Calculated properties

[DFT-r2SCAN] Tb3Cu4Ge4 (space group Immm): mean atomic volume = 18 A^3/atom [measured: volume 17.64 Å³/atom (diffraction)]
[DFT-r2SCAN] KLiTe (space group P4/nmm): mass density = 3.20 g/cm3, decomposition energy ΔEd (compound minus competing phases) = -57 meV/atom, atomization energy per atom = 2.83 eV atom⁻¹
[rev-vdW-DF2] Nb3SeI3Cl4 (space group P3m1, #156): mean atomic volume = 26 A^3/atom
[DFT-r2SCAN] Na2NiVF7 (space group Imma, #74), (001)-oriented surface: ionisation energy = 4.7 eV
[DFT-r2SCAN] Cu11Ga3 (space group Amm2, #38): mean atomic volume = 12 A^3/atom
[r2SCAN+rVV10] Bi7Ge8TaTe20 (space group Cm, #8): magnetization M = 0.1 Bohr magnetons per atom
[DFT-r2SCAN] C2H2N6 (space group P21/c): r2SCAN electronic dielectric constant = 2.97
[DFT-r2SCAN] Y2ReC2 (space group Pnma, #62), (010)-oriented surface: surface energy per unit area = 1.5 J m-2